{"formula": "Sc2Mg3Hg3", "sg": "P63/mcm", "xc": "DFT-r2SCAN", "volume per atom [Å³/atom]": 22.6}
{"formula": "GaSn₂Sb", "sg": "No. 122", "xc": "r²SCAN+rVV10", "volume per atom [Å³/atom]": 31.9}
{"formula": "RbHf₄S₈", "sg": "No. 166", "xc": "r²SCAN+rVV10", "volume per atom [Å³/atom]": 28.1}
{"formula": "BaPdGe₃", "sg": "No. 107", "xc": "DFT-r2SCAN", "volume per atom [Å³/atom]": 21.8}
{"formula": "Ag₂GaBSe₄", "sg": "No. 82", "xc": "HSEsol", "volume per atom [Å³/atom]": 21.3}
{"formula": "CaTi₃O", "sg": "No. 63", "xc": "DFT-r2SCAN", "volume per atom [Å³/atom]": 18.6}
{"formula": "Eu2Zn2As3", "sg": "C2/m", "xc": "r²SCAN+rVV10", "volume per atom [Å³/atom]": 22.4, "experiment": "volume 23.24 Å³/atom (173 K, diffraction)"}
{"formula": "HfZn4", "sg": "I4/m", "xc": "DFT-r2SCAN", "volume per atom [Å³/atom]": 15.7}
{"formula": "CeIrSi", "sg": "No. 198", "xc": "DFT-r2SCAN", "volume per atom [Å³/atom]": 21.3, "experiment": "volume 20.75 Å³/atom (diffraction)"}
{"formula": "BaZnB₂O₅", "sg": "No. 5", "xc": "DFT-HSE06", "volume per atom [Å³/atom]": 13.4}
{"formula": "Hf₂Pt₃", "sg": "No. 139", "xc": "r²SCAN+rVV10", "volume per atom [Å³/atom]": 17.4}
{"formula": "RbGdO₂", "sg": "No. 166", "xc": "DFT-r2SCAN", "volume per atom [Å³/atom]": 17.7, "experiment": "volume 17.79 Å³/atom (diffraction)"}
{"formula": "Hf₁₅NbO₃₂", "sg": "No. 1", "xc": "DFT-r2SCAN", "volume per atom [Å³/atom]": 11.5}
{"formula": "Ti₈N₇", "sg": "No. 225", "xc": "DFT-r2SCAN", "volume per atom [Å³/atom]": 10.1}
{"formula": "LiPd2Sb2", "sg": "P-6m2", "xc": "DFT-r2SCAN", "volume per atom [Å³/atom]": 18.3}
{"formula": "Ti₃Ru", "sg": "No. 71", "xc": "DFT (LDA)", "volume per atom [Å³/atom]": 14.7}
{"formula": "NpH3CPO5", "sg": "P-1", "xc": "r²SCAN+rVV10", "volume per atom [Å³/atom]": 13.0}
{"formula": "Y₂PdGe", "sg": "No. 11", "xc": "DFT-r2SCAN", "volume per atom [Å³/atom]": 23.0}
{"formula": "Cu₂HgSnTe₄", "sg": "No. 121", "xc": "r²SCAN+rVV10", "volume per atom [Å³/atom]": 29.8}
{"formula": "Hf₂WSi₂", "sg": "No. 127", "xc": "DFT-r2SCAN", "volume per atom [Å³/atom]": 16.5}
{"formula": "Y₃N₂", "sg": "No. 70", "xc": "r²SCAN+D4", "volume per atom [Å³/atom]": 18.1}
{"formula": "Pd₄H₃", "sg": "No. 166", "xc": "r²SCAN+rVV10", "volume per atom [Å³/atom]": 9.5}
{"formula": "Bi₅Os₂O₁₂", "sg": "No. 12", "xc": "DFT-r2SCAN", "volume per atom [Å³/atom]": 14.7}
{"formula": "Ba₇CaTi₂₀O₃₆", "sg": "No. 1", "xc": "r²SCAN+U", "volume per atom [Å³/atom]": 12.4}